Simulation summary

When an isolated sheet of SnSe (tin(II) selenide) is calculated with PBEsol (remark: doubtful), the mean electron mass is 0.13 m_e.
We ran r2SCAN0 on zinc-blende TiC in F-43m and found that its calculated band gap is 2.0 eV.
When Sb2Te3 (antimony tritelluride) in No. 166 (at 4.5 GPa) is calculated with PBE+D3(BJ), the volume is 29 Å³/atom. Measurements on Sb2Te3 (R-3m) at ambient pressure find a volume of 31.24 Å³/atom (diffraction).
When gallium aluminum oxide (GaAlO3) in No. 146 (+1.5% biaxial strain in the (0001) plane) is calculated with PBE, the mean electron mass is 0.30 m_e.